Calculated properties

ZrSe$_3$ in Cmcm (-3% equibiaxial strain in (010), other strain components zero) was studied in HSE06+D3(BJ) (remark: doubtful), where its computed band gap equals 0.40 eV. As measured, ZrSe3 (P21/m) has an optical gap of 1.1 eV (for indirect transitions, at room temperature, from a Tauc plot of absorption, on a single crystal). Within rev-vdW-DF2, SnGeSe$_2$ in Pmn2$_1$ is found to have a hole mass (harmonic mean over directions) of 0.226 m_e. Within DFT-LDA, Li$_2$Ga$_2$SiS$_6$ in Cc (remark: doubtful: it includes the strain energy of another functional's geometry) is found to have a formation energy of -1.00 eV/atom. Sb$_4$N$_6$Se in Pnnm was studied in HSE06 hybrid DFT, where its volume equals 21.6 Å³/atom. Within optB88-vdW, LaYMn4Si4 in Cmmm is found to have a net magnetic moment of 0.71 μB/atom. CS$_2$ in Pbcn was studied in r²SCAN+D3(BJ), where its volume equals 26.4 Å³/atom. Sn$_4$CGe$_3$ in P3m1 was studied in HISS (remark: doubtful), where its density of states within about 0.2 eV of the Fermi level equals 0.079 states/eV per atom. TaCoSe$_5$ in Cmcm (lattice parameters set to TaCoTe$_5$ values) was studied in rVV10, where its spin polarisation near the Fermi level equals -21.59 % and its largest spin moment on one atom equals 0.509 μB.